First-principles data

Task: estimate the PBEsol result for TiSi (Cmmm, no. 65) (+1.2% biaxial strain in the (100) plane).
Answer: lattice constant a 3.569 Å, lattice constant b 4.176 Å, lattice constant c 3.831 Å, density 4.419 g/cm³, mean distance to the nearest neighbour 2.618 Å and shortest distance from Si to its first shell of neighbours 2.618 Å
In the lab, unstrained TiSi (yeite, FeB type, Pnma) shows a density of 4.24 g/cm³ (single crystal, calculated from EBSD cell and empirical formula).

Task: estimate the PBEsol result for PdNiGe (Pmn21).
Answer: lattice constant a 3.894 Å, lattice constant b 5.472 Å, lattice constant c 7.450 Å, density 9.947 g/cm³ and mean distance to the nearest neighbour 2.437 Å
Experiment gives PdNiGe (PbFCl type, P4/nmm) a density of 9.74 g/cm³ (X-ray density, X-ray diffraction).

Task: estimate the r2SCAN result for Nb4AsP3 (Pmm2, no. 25) (+2% biaxial strain in the (001) plane).
Answer: lattice constant a 3.424 Å, lattice constant b 3.442 Å, lattice constant c 11.34 Å, density 6.704 g/cm³, mean distance to the nearest neighbour 2.562 Å and shortest distance from Nb to its first shell of neighbours 2.540 Å

Q: What does PBE give for Ba2SrTi3O9 (P3m1, no. 156)?
A: The lattice constant a is 5.693 Å, the lattice constant c is 7.013 Å, the density is 5.483 g/cm³ and the mean distance to the nearest neighbour is 2.056 Å.

Task: estimate the PBEsol result for Ga6P2As3Sb (Cm).
Answer: lattice constant a 17.38 Å, lattice constant b 4.005 Å, lattice constant c 8.019 Å, density 5.054 g/cm³, mean distance to the nearest neighbour 2.408 Å and β of the conventional cell 103.3 °

Task: estimate the r2SCAN result for Rb2CaH4 (I4/mmm) (-1% biaxial strain in the (110) plane).
Answer: lattice constant a 4.473 Å, lattice constant c 14.63 Å, density 2.440 g/cm³, mean distance to the nearest neighbour 2.431 Å, shortest distance from Rb to its first shell of neighbours 2.860 Å and longest distance from Rb to its first shell of neighbours 3.189 Å
As measured, unstrained Rb2CaH4 (I4/mmm) has a = 4.507, c = 14.863 Å (diffraction).

Q: What does r2SCAN give for RhIrO4 (Cmmm, no. 65)?
A: The lattice constant a is 6.338 Å, the lattice constant b is 6.391 Å, the lattice constant c is 3.137 Å, the density is 9.386 g/cm³, the mean distance to the nearest neighbour is 1.957 Å and the shortest distance from O to its first shell of neighbours is 1.938 Å.

Q: What does PBE+D3(BJ) give for SnSSe (P2/m, no. 10) (+2% uniaxial strain along [001])?
A: The lattice constant a is 5.876 Å, the lattice constant b is 3.743 Å, the lattice constant c is 6.621 Å, the density is 5.239 g/cm³, the mean distance to the nearest neighbour is 2.645 Å and the shortest distance from Se to its first shell of neighbours is 2.707 Å.

Task: estimate the LDA result for WTiO4 (Cmmm, no. 65) (+0.75% uniaxial strain along [001]).
Answer: lattice constant a 6.558 Å, lattice constant b 6.774 Å, lattice constant c 2.836 Å, density 7.796 g/cm³, mean distance to the nearest neighbour 1.953 Å and shortest distance from W to its first shell of neighbours 1.940 Å

Task: estimate the r2SCAN result for ZrMoCN (P3m1, no. 156) (+1.5% uniaxial strain along [0001]).
Answer: lattice constant a 3.076 Å, lattice constant c 5.714 Å, density 7.561 g/cm³, mean distance to the nearest neighbour 2.232 Å, shortest distance from C to its first shell of neighbours 2.182 Å and longest distance from C to its first shell of neighbours 2.377 Å

Task: estimate the LDA result for MnTe (P63/mmc).
Answer: lattice constant a 3.973 Å, lattice constant c 5.096 Å, density 8.704 g/cm³ and mean distance to the nearest neighbour 2.586 Å
As measured, MnTe (hexagonal, P63/mmc) has a density of 6 g/cm³ (298 K).

Task: estimate the r2SCAN result for TiNbCu4 (Amm2, no. 38) (+1% biaxial strain in the (001) plane).
Answer: lattice constant a 4.413 Å, lattice constant b 8.243 Å, lattice constant c 4.487 Å, density 8.037 g/cm³, mean distance to the nearest neighbour 2.566 Å and shortest distance from Cu to its first shell of neighbours 2.538 Å